Simulation summary

Measurements on NaNbO3 (Pbcm) find a smallest direct gap of 4.45 eV (295 K, spectroscopic ellipsometry). According to sX-LDA, NaNbO3 (P4mm) has a theoretical minimum vertical band gap of 3.984 eV.
Experimentally, unstrained ZnSnO3 (R3c) has a band gap of 3.4 eV. According to DFT (PBEsol), LiNbO3-type ZnSnO₃ (R3c) (+3% equibiaxial strain in (112̄0), other strain components zero) has a theoretical minimum vertical band gap of 0.825 eV.